How well do first-principles methods describe AlB2-type HfB2 (P6/mmm)?

Volume
- calculated, TPSS: 9.823 Å³/atom
- calculated, vdW-DF2: 10.33 Å³/atom
- calculated, revPBE: 10.09 Å³/atom
- calculated, LDA: 9.54 Å³/atom
- calculated, PBEsol: 9.731 Å³/atom
- calculated, r2SCANh: 9.86 Å³/atom
- calculated, r2SCAN+D3(BJ)+SOC: 9.756 Å³/atom
- calculated, HSE06: 9.866 Å³/atom
- calculated, HSE06+D3: 9.57 Å³/atom
- calculated, PBE0: 9.86 Å³/atom
- calculated, optB88-vdW: 9.934 Å³/atom
- calculated, vdW-DF-cx: 9.838 Å³/atom
- calculated, PBE+SOC: 9.945 Å³/atom
- calculated, BLYP: 10.23 Å³/atom
- lab: 9.90 Å³/atom (diffraction)

Melting point
- calculated, PET-MAD, by thermodynamic integration, by a universal potential: 3624 K
- lab: 3250 °C, or 3523 K (hexagonal)

Debye temperature
- calculated, SevenNet-l3i5 (machine-learned potential): 577.6 K
- calculated, HSE06: 734.1 K
- calculated, optB88-vdW: 700.8 K
- calculated, MACE-MPA-0 (machine-learned potential): 688.4 K
- calculated, r2SCAN+rVV10: 730.1 K
- calculated, PET-OMat-S (machine-learned potential): 700.2 K
- calculated, PET-OMAD-S (machine-learned potential): 654.6 K
- calculated, PBEsol: 726.6 K
- calculated, PBE: 710 K
- calculated, LDA: 734 K
- calculated, r2SCAN: 722.9 K
- calculated, PET-MAD-S 1.6 (machine-learned potential): 652.3 K
- lab: 550 K
- lab: 499 K (calorimetric, low-temperature heat capacity)

Poisson's ratio
- calculated, revTPSS: 0.131
- calculated, HSE06: 0.123
- calculated, revPBE: 0.134
- calculated, PBEsol: 0.134
- calculated, LDA: 0.138
- calculated, rVV10: 0.142
- calculated, vdW-DF2: 0.151
- calculated, r2SCAN+D4: 0.128
- calculated, r2SCAN: 0.131
- calculated, PET-OMAD-S (machine-learned potential): 0.148
- calculated, PBE0: 0.119
- calculated, revPBE+D3: 0.124
- calculated, PBE: 0.134
- calculated, PET-OMat-S (machine-learned potential): 0.127
- lab: 0.12 (polycrystal)

Lattice constant a
- calculated, r2SCAN: 3.134 Å
- calculated, HSE06+D3: 3.105 Å
- calculated, revPBE: 3.158 Å
- calculated, B3LYP: 3.144 Å
- calculated, PBEsol: 3.127 Å
- calculated, r2SCAN+D3: 3.126 Å
- calculated, HSE06: 3.135 Å
- calculated, PBE: 3.146 Å
- calculated, PBE0: 3.134 Å
- calculated, LDA: 3.103 Å
- calculated, HSEsol: 3.122 Å
- calculated, r2SCAN-L: 3.136 Å
- calculated, revTPSS: 3.13 Å
- calculated, revPBE+D3: 3.114 Å
- lab: 3.142 Å (hexagonal)
- lab: 3.141 Å (ZrB2 type, hexagonal, X-ray diffraction)

Resistivity at 300 K
- calculated, the Boltzmann equation for a metal (on r2SCAN's electron-phonon coupling, with PBEsol's spin-orbit correction): 5.58 μΩ cm
- calculated, r2SCAN: 4.987 μΩ cm
- calculated, PBEsol + SOC: 5.3 μΩ cm
- calculated, PBEsol: 4.739 μΩ cm
- lab: 10 μΩ cm